Formula  Space group  Case  Method  Remark  Volume [Å³ per atom]  experimental value
Co2NiCu3Zn3Al3  Cmm2  -  r²SCAN+rVV10  -  12.0  -
InAl2PAs2  I-4m2  at 2 GPa  DFT (LDA)  -  22.4  -
Mg2SiSeS3  P1  -  PET-OMAD-S (machine-learned potential)  -  22.5  -
Li2NaInCl6  R3  (10-10) in-plane biaxial strain of -2.4%  DFT-r2SCAN  -  21.5  -
Hf2ZrTaN4  P3m1  -  DFT-r2SCAN  -  11.4  -
Mo2W2Se3S5  Cm  -  GFN1-xTB (tight binding)  doubtful: it relaxed to a cell whose proportions differ from the given one's by over 8%  18.0  -
HfZrTiSe4S2  Cm  -  HSE06+D3(BJ)  -  21.9  -
TaV2MoO6  R3  at a pressure of 5 GPa  DFT-r2SCAN  doubtful  10.7  -
SiH3I  Pmn2_1  -  r²SCAN+D3(BJ)  -  19.8  SiH3I (P21/c): volume = 19.59 Å³/atom (diffraction)
AgGaPH  P3m1  -  DFT-HSE06  -  16.5  -
AuAs  P-3m1  -  DFT-r2SCAN  -  21.6  -
Mg2Ge2P3Sb  C2  -  DFT-r2SCAN  -  24.1  -